formula  symmetry  case  functional  result  measured
alpha-aluminum fluoride (10-10) surface  -  -  r2SCAN  surface energy per unit area 1.09 J/m²  -
Ni4VO8  R3m  -  r2SCAN  calculated minimum direct band gap 0.49 eV  -
orthorhombic MgGeN2  Pna21  -  HSE06  calculated energy gap 4.14 eV  MgGeN2 (Pna21): band gap 4.28 eV (film, optical transmittance)
Lu15MgTi7SbO40  P1  compare: mixture  RPBE against the same mixture relaxed again  RPBE energy relative to the mixture of competing phases 40 meV atom⁻¹  -